Simulation summary

According to HSE12s, WSi3C4 (Amm2) (-1.5% biaxial strain in the (001) plane) has a density of states within about 0.2 eV of the Fermi level of 0.137 states/eV per atom, an energy relative to the unstrained cell of 6.270 meV/atom and a mean in-plane stress, positive in tension of -6.225 GPa.

At the DFT-r2SCAN level, ordered AlP0.2Sb0.8 (R3m) shows an energy of formation of -0.29 eV/atom.

At the DFT-PBEsol level, ordered In0.5Al1.5NAs (P3m1) (-1% (11-20) biaxial strain) shows a lattice constant a of 3.626 Å, a lattice constant c of 12.01 Å, a density of 4.491 g/cm³, a mean distance to the nearest neighbour of 2.146 Å, a shortest distance from N to its first shell of neighbours of 1.874 Å and a longest distance from N to its first shell of neighbours of 2.168 Å.

According to DFT-HSE06, FeCu4S4 (I-42m) (at 4.5 GPa) has a volume of 16.3 Å³/atom.

According to r²SCAN0, Zn3SSeTe (Imm2) has a calculated smallest direct gap of 3.071 eV.

According to DFT-HSE06, ordered CdS0.75Se0.25 (I4/mmm) (-1% uniaxial strain parallel to [100]) has a calculated band gap of 0.81 eV.

At the DFT-PBEsol level, LiTiRuBi (F-43m) (remark: without LO-TO splitting) shows a top optical phonon of 383 cm-1.

According to DFT (LDA), TiAuZnIn (F-43m) has a density of states within about 0.2 eV of the Fermi level of 0.856 states/eV per atom and a mean Fermi velocity of 2.199 10⁵ m/s.

At the DFT-PBEsol level, Sr2CaMoO6 (C2/m) shows a calculated band gap of 2.30 eV. Experimentally, Sr2CaMoO6 (P21/c) has a band gap of 2.7 eV (powder, diffuse reflectance).

At the PET-OMAD-S (machine-learned potential) level, Cu3Si2 (R-3m) (+2.25% shear strain between [0001] and [1-100]) shows an energy relative to the unstrained cell of 1.035 meV/atom and a shear stress of 1.264 GPa.

According to MACE-MPA-0 (machine-learned potential), La2PdZnAs2O2 (P-4m2) has a volume of 18.4 Å³/atom.

According to DFT-r2SCAN, NbIr2Al (Fm-3m) has a density of states within about 0.2 eV of the Fermi level of 1.350 states/eV per atom and a mean Fermi velocity of 2.398 10⁵ m/s.

At the DFT (LDA) level, NiAlGe (F-43m) (at p = 12 GPa) shows a volume of 13.0 Å³/atom.

At the PET-OMat-S (machine-learned potential) level, VGeO4 (I-4) shows a volume of 19.2 Å³/atom.

According to DFT-PBEsol, Ti2Co3NiAl6 (I4mm) (at p = 3 GPa) (remark: without LO-TO splitting) has a top optical phonon of 396 cm-1.

At the r²SCAN+rVV10 level, NaMnSb (P4/nmm) (-1.5% uniaxial strain along [100]) shows a largest spin moment on one atom of 4.447 μB. Measurements on unstrained NaMnSb (PbFCl type, P4/nmm) find an ordered moment of 4.08 μB (for Mn, extrapolated to 0 K).

According to PET-OMat-S (machine-learned potential), Al2AsPSe6Te2 (P1) has a shear modulus (Hill average) of 8.32 GPa, a Young's modulus (Hill average) of 20.79 GPa, a Poisson's ratio (Hill average) of 0.249, a longitudinal speed of sound in a polycrystal of 2.465 km/s, a transverse speed of sound in a polycrystal of 1.425 km/s and an elastic Debye temperature of 151.5 K.

At the DFT-HSE06 level, ordered In0.6Ga0.4P0.6Sb0.4 (R3m) (+3% uniaxial strain parallel to [1-100]) shows a volume of 27.4 Å³/atom.

According to DFT-r2SCAN, Ga4P3As (P3m1) (+1% biaxial strain in the (11-20) plane) has a lattice constant a of 3.904 Å, a lattice constant c of 12.93 Å, a density of 4.380 g/cm³, a mean distance to the nearest neighbour of 2.385 Å, a shortest distance from P to its first shell of neighbours of 2.378 Å and a longest distance from P to its first shell of neighbours of 2.391 Å.

At the rigid-ion Morse (force field) level, two-layer pseudowollastonite (CaSiO3) (+2% (001) biaxial strain) shows a volume of 13.7 Å³/atom. In experiments on unstrained CaSiO3 (C2/c), the volume is 13.27 Å³/atom (diffraction).

According to DFT-r2SCAN, TiNb2CoIr2Al6 (Cmmm) has a mean distance from Nb to its 12 nearest neighbours of 2.872 Å.

At the MACE-MPA-0 (machine-learned potential) level, Ti2N (P-3m1) (remark: without LO-TO splitting) shows a top optical phonon of 496 cm-1.

According to DFT-r2SCAN, Cs2SrMg2S4 (C2/m) has a lowest optical phonon at the zone centre (negative if imaginary) of 38.96 cm⁻¹.

At the DFT-PBEsol level, WNi2Pd2 (Cm) shows a bulk modulus of 249 GPa.